| Crystal | Space group | System | experiment | Theory | Result |
|---|---|---|---|---|---|
| BiIr2Lu2 | I4/mmm | - | - | r2SCAN+rVV10 | volume 22.9 Å³ per atom |
| AlZrOs2 | Fm-3m | (311) face | - | DFT-r2SCAN | work function Φ 3.63 eV |
| CaAl2ThO6 | P21/m | - | - | DFT-r2SCAN | mass per unit volume 6.67 g/cc; E_coh per atom 6.78 eV atom⁻¹ |
| Cu5NaS3 | P6_322 | - | - | DFT-r2SCAN | volume 16.1 Å³ per atom |
| Ba(OH)Br·2H2O | P4/nmm | - | - | DFT-r2SCAN | mass per unit volume 3.61 g/cc; energy relative to competing phases -14 meV per atom; E_coh per atom 3.89 eV atom⁻¹ |
| La2ScRh3 | Immm | (001) surface | - | DFT-r2SCAN | work function Φ 2.68 eV |
| Rh(100) exposed to Pd at a flux of 0.001 ML/s at 363 K | - | - | - | PBE hop and exchange barriers with kinetic Monte Carlo | share of atoms swapped into the seed layer 0.0 % |
| Mo2N3 | C2/m | (100) face | - | DFT-r2SCAN | work function Φ 4.40 eV |
| MgWO4·2H2O | P2_1/c | - | - | DFT-r2SCAN | volume 11.5 Å³ per atom |
| PtZrSi | F-43m | He_i defect | - | DFT-r2SCAN | He–host binding energy for a single guest atom -1.14 eV; volume occupied by a single inserted He atom 2.7 Å3; Δμ_tot of the cell upon incorporation of a single He atom 0.00 μ_B |
| LaB2C2 | P4/mbm | - | - | DFT-r2SCAN | E_form -0.53 eV atom⁻¹ |
| GaAs:Be ([Be] = 10^18.36 cm⁻³, growth temperature 500 °C, anion share 0.57) | - | - | - | Our DFT code (r2SCAN) | log10 p (cm^-3) 18.36; acceptor ionization energy 0.0202 eV; μ − μ_sat -0.696 eV |
| CuBa2O2I | C2/m | - | CuBa2O2I (P21/m): volume 28.10 Å³/atom (diffraction) | DFT-PBE | volume 31.3 Å³ per atom |
| BeLiAs | P4/nmm | (001) face | - | r2SCAN+rVV10 | γ_surf 0.49 J/m2 |
| Na3AlBr6 | R-3 | - | - | DFT-HSE06 | theoretical band gap 4.70 eV |
| −0.5%-strained surface terminated by HS–Si–Si(O)(O)–CH3 dimers | - | - | - | Quantum ESPRESSO (PBE, equivalent core) | Si(2p) core-electron binding energy shift at the left atom 0.63 eV |